DFT results

| Crystal | Space group | System | lab value | Functional | Remark | Top optical phonon [cm-1] |
|---|---|---|---|---|---|---|
| L10 NiFe | P4/mmm | [110] axis strained by +2.25%, remaining dimensions unchanged | - | PBEsol | without LO-TO splitting | 291 |
| monoclinic PtFePdNi | P2/m | - | - | SevenNet-0 (machine-learned potential) | without LO-TO splitting | 215 |
| orthorhombic HgGe2SnSe4 | Cmmm | - | - | PET-OMat-S (machine-learned potential) | without LO-TO splitting | 146 |
| InGe2Te3 | Immm | - | - | PBEsol | without LO-TO splitting | 140 |
| cubic Ca2WInO6 | Fm-3m | - | - | PBEsol | without LO-TO splitting | 882 |
| cubic Cr6WSi | Pm-3 | - | - | PBEsol | without LO-TO splitting | 375 |
| Sc2TaVO8 | Amm2 | - | - | SevenNet-0 (machine-learned potential) | without LO-TO splitting | 887 |
| cubic RuNiPtTi | F-43m | - | - | SOGGA | without LO-TO splitting | 192 |
| delafossite CuInO2 | R-3m | -0.5% uniaxial strain along [1-100] | unstrained CuInO2 (3-layer polytype, R-3m): highest zone-centre phonon 678 cm⁻¹ (powder, Raman) | LDA | without LO-TO splitting | 675 |
| orthorhombic IrPt2AgAl4 | Pmmm | - | - | MACE-MPA-0 (machine-learned potential) | without LO-TO splitting | 338 |
| hexagonal Sc3Ir2Cd3 | P-62m | - | - | MACE-MPA-0 (machine-learned potential) | without LO-TO splitting | 218 |
| monoclinic CBr4 | C2/c | 8 GPa | - | HSE06+D3(BJ) | without LO-TO splitting | 728 |